{"formula": "intermetallic YGa", "sg": "#63", "xc": "r2SCAN meta-GGA", "volume per atom [Å³ per atom]": 23.9, "lab value": "volume 23.79 Å³/atom (diffraction)"}
{"formula": "ordered W0.25Mo0.75Re", "sg": "#6", "xc": "r2SCAN meta-GGA", "ΔE_f [eV atom⁻¹]": 0.02}